Formula  Space group  Case  lab value  Theory  Remark  Result
VO2 (vanadium dioxide)  No. 14  -  density = 4.65 g/cm³, a = 5.739, b = 4.526, c = 5.38 Å (monoclinic M1, single crystal, 100 K, synchrotron single-crystal XRD, on the paper's own axes)  GGA-PBE  -  density ρ 4.915 g/cm3; mean nearest-neighbour (NN) spacing 1.930 angstrom; a-axis lattice constant 4.780 angstrom; length of lattice vector b 4.820 angstrom; lattice parameter c 4.966 angstrom; lattice parameter β (conventional cell) 101.6 degrees
MoTiN2  No. 156  -1% biaxial strain in the (0001) plane  -  GGA-PBE  -  a-axis lattice constant 2.847 angstrom; lattice parameter c 11.17 angstrom; density ρ 7.276 g/cm3; mean nearest-neighbour (NN) spacing 2.137 angstrom; smallest first-neighbour distance of titanium 2.115 angstrom; maximum distance from Ti to its first-shell neighbors 2.172 angstrom
FeB2N3  No. 155  -  -  r2SCAN meta-GGA  -  largest local spin magnetic moment μ_spin 1.771 μ_B
Ba3SnTi2O9  P4/mmm  -  -  MACE-MPA-0 (machine-learned potential)  without LO-TO splitting  maximum zone-center phonon frequency (no LO-TO splitting) 653 1/cm
AlAgMo3Nb3  No. 25  +2.4% uniaxial strain along [010], other dimensions held  -  r2SCAN meta-GGA  -  electronic density of states near the Fermi level (within about 0.2 eV) 1.033 states/eV per atom; strain energy E_s 9.031 meV/atom; σ (uniaxial, tension positive) 7.493 GPa
Ni3PtSi4  No. 146  -  -  GGA-PBEsol  -  a-axis lattice constant 6.502 angstrom; lattice parameter c 7.917 angstrom; density ρ 8.308 g/cm3; mean nearest-neighbour (NN) spacing 2.366 angstrom; smallest first-neighbour distance of platinum 2.477 angstrom; maximum distance from Pt to its first-shell neighbors 2.841 angstrom
SnTi2SiO8  No. 47  -  -  GLLB-SC  -  computed lowest direct bandgap 3.313 eV
Ge7Si5  No. 5  -  -  PET-MAD-S 1.6 (machine-learned potential)  -  ΔH_f 0.0 eV per atom
Cd6S3SeTe2  No. 156  +3% biaxial strain in the (11-20) plane  -  DFT-LDA  -  strain component in the direction normal to (11-20) -3.064 %
IrSr3LiO6  No. 167  +0.5% biaxial strain in the (0001) plane  -  GGA-PBEsol  -  total magnetic moment per atom 0.2 μ_B/atom
AlInSc2O6  No. 8  on the lattice of Sc2GaAlO6  -  GGA-PBEsol  -  mean nearest-neighbour (NN) spacing 1.959 angstrom; average of the 4 shortest interatomic distances from the In site 2.052 angstrom
open-framework Si (Si24)  Cmcm  -  -  GGA-PBEsol  -  min. optical phonon freq. at Γ (imag. as negative) 54.76 1/cm